Calculated properties

| formula | space group | case | functional | theoretical energy gap [eV] | experimental value |
|---|---|---|---|---|---|
| Ba2SrPb3O9 | Pm | - | vdW-DF-cx | 0.00 | - |
| NaLiTaNbO6 | R3, no. 146 | biaxial ε_∥ = -0.75%, (0001) plane | vdW-DF-cx | 3.05 | - |
| Ge4Si3 | R3m, no. 160 | biaxial ε_∥ = -3.6%, (0001) plane | hybrid DFT (HSE06) | 0.58 | - |
| WMoO6 | P4mm, no. 99 | biaxial ε_∥ = +2%, (001) plane | HSE06@PBE | 1.77 | - |
| HSnPO3 | - | freestanding sheet, in-plane uniaxial ε = +2.25%, ⊥ shortest lattice translation, other dimensions kept constant | HSE06@PBE | 5.28 | - |
| CdZnS2 | P3m1, no. 156 | external pressure of 6 GPa | HSE06@PBE | 2.63 | - |
| NbFeB | Fmmm, no. 69 | - | DFT (PBE) | 0.00 | - |
| β-quartz GeO2 | P6_222, no. 180 | - | SCAN | 3.85 | GeO2 (rutile, P42/mnm): band gap = 4.68 eV (10 K, optical absorption) |
| In3AlP2As2 | Cm, no. 8 | biaxially strained by +4.5% in the (100) plane, cell otherwise fixed | HSE06@PBE | 0.52 | - |
| Sr2NbWO6 | P4/m, no. 83 | - | DFT (PBEsol) | 0.00 | - |
| ScGe2SbTe5 | P3m1, no. 156 | biaxially strained by +3% in the (0001) plane, cell otherwise fixed | HSEsol | 0.68 | - |
| GaInZr2N4 | Cmmm, no. 65 | - | DFT (PBEsol) | 0.00 | - |